With HSE06 hybrid DFT, we obtain for ZnO (space group F-43m) (+1.12% shear strain between [110] and [001]) an onset of strong absorption (10 per μm) of 2.566 eV, a reflectance at 589 nm of 14.95 %, a refractive index at 589 nm of 2.261, an extinction coefficient at 589 nm of 0.000, a refractive index at 193 nm of 1.921 and an extinction coefficient at 193 nm of 0.413. Experiment gives unstrained ZnO (hexagonal) a refractive index of 2.01 (powder, pigment).

With rev-vdW-DF2, we obtain for CuSn2Zn3O6 (space group P4mm) a density of states within about 0.4 eV of the Fermi level of 0.115 states/eV per atom, a spin polarisation near the Fermi level of -6.82 % and a largest spin moment on one atom of 0.123 μB.

Calculations on Li<sub>2</sub>HgSnS<sub>2</sub>Te<sub>2</sub> (space group No. 42) with r2SCAN meta-GGA yield a volume of 27.5 Å³/atom.

With mBEEF, we obtain for CdZn<sub>3</sub>Se<sub>2</sub>Te<sub>2</sub> (space group No. 160) a density of states within about 0.2 eV of the Fermi level of 0.280 states/eV per atom.

With PBEsol+DMFT, we obtain for MnCo<sub>3</sub> (space group No. 194) (+1% biaxial strain in the (0001) plane) a largest lasting moment of a d shell in the paramagnet of 1.289 μB, a largest instantaneous moment of a d shell of 2.409 μB and a mass enhancement of the quasiparticles of 1.992.

Calculations on La<sub>3</sub>In<sub>2</sub>Ga (space group No. 164) (+1.6% biaxial strain in the (11-20) plane) with r2SCAN meta-GGA yield a volume of 30.3 Å³/atom.

Calculations on In<sub>4</sub>B<sub>3</sub>P<sub>6</sub>Sb (space group No. 160) with PET-OMat-S (machine-learned potential) yield an elastic constant C44 of 33.16 GPa, a Poisson's ratio (Hill average) of 0.298, a Vickers hardness (empirical estimate) of 5.145 GPa, a longitudinal speed of sound in a polycrystal of 5.092 km/s, a transverse speed of sound in a polycrystal of 2.733 km/s and an elastic Debye temperature of 330.5 K.

With DFT-LDA, we obtain for CsRbRuCl4Br2 (space group I-4m2) a net moment of 0.22 μB/atom.

Calculations on CoNi2Zn (space group P4/mmm) with PBEsol+SOC yield a net moment of 0.61 μB/atom.

Calculations on SiO<sub>2</sub> (space group No. 19) (+1% biaxial strain in the (010) plane) with PET-OMAD-S (machine-learned potential) yield a volume of 15.2 Å³/atom. Experimentally, unstrained SiO2 (P3121) has a volume of 12.58 Å³/atom (diffraction).

With HSE06 hybrid DFT, we obtain for RhPtAgAl (space group No. 216) (at 15 GPa) a computed band gap of 0.00 eV.

With GW (G₀W₀@PBE), we obtain for C<sub>16</sub>H<sub>48</sub>Ge<sub>4</sub>Ga<sub>2</sub>P<sub>2</sub> (space group No. 2) a computed smallest direct gap of 5.944 eV.

With GGA-PBEsol, we obtain for LaTi<sub>7</sub>O<sub>12</sub> (space group No. 204) (on the lattice of LaMn7O12) a mean distance to the nearest neighbour of 1.994 Å and a mean distance from the Ti site to its first shell of neighbours of 1.967 Å.

Calculations on V<sub>3</sub>PdCu (space group No. 107) (+3% biaxial strain in the (001) plane) with r2SCAN meta-GGA yield a lattice constant a of 3.113 Å, a lattice constant c of 14.02 Å, a density of 7.892 g/cm³, a mean distance to the nearest neighbour of 2.597 Å, a shortest distance from V to its first shell of neighbours of 2.577 Å and a strain normal to the (001) plane of -3.162 %.

With PET-OMat-S (machine-learned potential), we obtain for PdNi<sub>2</sub>In (space group No. 123) an elastic constant C44 of 79.69 GPa, a Poisson's ratio (Hill average) of 0.343, a longitudinal speed of sound in a polycrystal of 4.706 km/s, a transverse speed of sound in a polycrystal of 2.302 km/s and an elastic Debye temperature of 317.9 K.

Calculations on La2CCl2 (space group P-3m1) with PET-OMat-S+D3(BJ) (machine-learned potential) yield a volume of 25.5 Å³/atom.